Computed values

Formula & Symmetry & Case & expt. & Method & Remark & Result \\
\hline
ScGe2SbTe5 & P3m1 & neutral Ge-on-Sb antisite, 36-atom cell, from the pure elements & - & PBE & doubtful: it includes the strain energy of another functional's geometry & energy of formation -0.10 eV \\
As$_4$Ga$_2$In$_3$P & Cm, No. 8 & neutral missing In atom (next to 3 As and 1 P), 30-atom host supercell, chemical potentials taken from the elemental phases & - & LDA & doubtful: it includes the strain energy of another functional's geometry & energy of formation 3.82 eV \\
(11$\bar{2}$0)-oriented CdS$_5$Zn$_4$ surface & R3m, No. 160 & 5.8 Å thin film & - & PBE & - & CBM depth below vacuum 3.37 eV \\
Fe7Co & Im-3m & - & - & PBE & - & average DOS within approximately ±0.4 eV of the Fermi level 0.858 states/eV per atom; DOS spin polarization near E$_F$ 14.35 %; largest atomic spin magnetic moment 2.319 μ_B \\
NbWSe4 & P-6m2 & V substituting for W, 1 in 4 & - & rVV10 & doubtful & average DOS within approximately ±0.4 eV of the Fermi level 0.547 states/eV per atom \\
GeSi$_{14}$Sn & P$\bar{4}$2m, No. 111 & neutral missing Si atom (site 5 of 5), calculated in a cell of 32 atoms & - & LDA & - & average outward relaxation of the first-neighbor shell around the defect -0.190 Å; largest displacement magnitude among host-lattice atoms 0.206 Å \\
FeCoB & Fmmm & (110) surface, 5.3 Å film & - & PBEsol & - & average DOS within approximately ±0.2 eV of the Fermi level 0.905 states/eV per atom; DOS spin polarization near E$_F$ -43.19 %; largest atomic spin magnetic moment 2.680 μ_B \\
B1 CaO & - & - & formation enthalpy = -151.9 kcal/mol (cubic) & MS2 & doubtful: it includes the strain energy of another functional's geometry & formation energy from the elements -3.10 eV/atom \\
HfTe$_2$ & P$\bar{3}$m1, No. 164 & neutral missing Te atom, Hf-rich environment, 27 atoms per supercell & - & MACE-MPA-0 (machine-learned potential) & doubtful: it includes the strain energy of another functional's geometry & energy of formation 0.93 eV \\
O$_4$TiZr & I$\bar{4}$m2, No. 119 & - & O4TiZr (alloy, Pbcn): band gap = 3.65 eV (diffuse reflectance at room temperature) & PBE & - & calculated widest band gap in the vicinity of the Fermi level 2.194 eV; calculated energy gap between occupied and unoccupied states 2.194 eV \\
(100)-oriented AlInN$_2$ surface & Pna2$_1$, No. 33 & 14.3 Å thin film & - & PBEsol & - & CBM depth below vacuum 4.35 eV \\
(010)-oriented Al$_2$As$_5$Ga$_2$In surface & Cm, No. 8 & 6.2 Å thin film & - & HSE06 & - & CBM depth below vacuum 4.59 eV \\
1T-HfS2 & P-3m1 & sheet, 2 layers & - & LDA & - & electron effective mass 0.41 m0 \\
α-V2O5 & Pmmn & N substituting for O (1-fold site), 5% N & - & PBE+D3(BJ) & - & cell length a 3.566 Å; b-axis lattice constant 11.71 Å; cell parameter along the c axis 4.268 Å; average distance from the dopant atom to the nearest neighboring atom 1.670 Å; volume change per atom -0.986 % \\
alpha-quartz GeO$_2$ & - & - & a = 4.986, c = 5.647 Å (hexagonal), density = 4.25 g/cm³ (hexagonal, 298 K) & PBEsol & - & cell length a 4.988 Å; cell parameter along the c axis 5.693 Å; ρ 4.250 g/cc; mean nearest-neighbor separation 1.754 Å; shortest interatomic distance d$_{min}$ 1.754 Å \\
(10$\bar{1}$1)-oriented hexagonal La$_2$O$_2$S surface & - & 12.4 Å thin film & - & r2SCAN & - & ionization potential (IP) 4.98 eV \\
PrCoMnSi2 & I-4m2 & (100) surface, 4.0 Å film & - & PBEsol & - & surface energy per unit area 1.94 J/m2 \\
(110)-oriented body-centered cubic K surface & - & 7.4 Å thin film & work function = 2.39 eV (single crystal, (110) face) & r2SCAN & doubtful: the k-mesh, or the interpolation on it, may be too coarse & work function Φ 2.42 eV \\
ilmenite NiO$_3$Ti & R$\bar{3}$, No. 148 & Cr on the Ni site, 1 of 8 replaced & - & r2SCAN & not the ground state & M$_{tot}$ per cell 16 μ_B; largest atomic spin magnetic moment 2.395 μ_B \\
Hf$_3$N$_4$Ti & Pmmm, No. 47 & - & - & r2SCAN & - & cell length a 3.159 Å; b-axis lattice constant 4.454 Å; cell parameter along the c axis 6.303 Å \\
(10$\bar{1}$0)-oriented BrClCs$_2$ surface & R$\bar{3}$m, No. 166 & 8.9 Å thin film & - & PBE & - & mean nearest-neighbor separation 3.372 Å; distance between the top and bottom atomic planes of the slab 8.723 Å; shortest interatomic distance d$_{min}$ 3.183 Å \\
As$_2$Nb & C2/m, No. 12 & - & - & LDA & - & average DOS within approximately ±0.2 eV of the Fermi level 0.098 states/eV per atom \\
Al3NPAs & P3m1 & (11-20) surface, 5.5 Å film & - & r2SCAN & - & surface energy per unit area 0.66 J/m2 \\
(11$\bar{2}$0)-oriented CrCuS$_2$ surface & R3m, No. 160 & 7.0 Å thin film & - & HSE06 & - & largest atomic spin magnetic moment 3.178 μ_B \\